Simulation summary

compound, space group, case, method, result, measured
tetragonal YCoC, P42/mmc, (001)-oriented surface, DFT-r2SCAN, vacuum work function 1.97 eV, -
triclinic SrMo2O4, P1, -, DFT-r2SCAN, volume per atom 13.0 Å³ per atom, -
triclinic Sc4Ge4NO2F27, P1, -, r2SCAN+rVV10, bulk modulus K 60 GPa, -
orthorhombic Pt2In3Al2, Immm, (071)-oriented surface, DFT-r2SCAN, surface energy per unit area 0.92 J/m^2, -
monoclinic Pt2GaB2, C2/m, -, DFT-r2SCAN, volume per atom 12.1 Å³ per atom, -
CaCeBiAuO6, P2/m, (210) surface, DFT-PBEsol, VBM depth below vacuum 5.43 eV, -
brownmillerite Sr2Co2O5, Pnma, -, r2SCAN+U, E_form -2.11 eV per atom, -
monoclinic iron vanadate, Cc, -, r2SCANh, volume per atom 10.3 Å³ per atom, FeVO4 (Cmcm): volume 11.86 Å³/atom (diffraction)
trigonal Mg2V3Mo6N12, P-31m, (11-22)-oriented surface, DFT-PBEsol, vacuum work function 4.45 eV, -
hexagonal AlGe3N5, P63/mmc, -, DFT-r2SCAN, magnetic moment 0.00 Bohr magnetons per atom, -
monoclinic RhOSe, C2/c, -, r2SCAN+rVV10, volume per atom 14.6 Å³ per atom, -
triclinic AcMnN2, P1, -, DFT-r2SCAN, volume per atom 16.0 Å³ per atom, -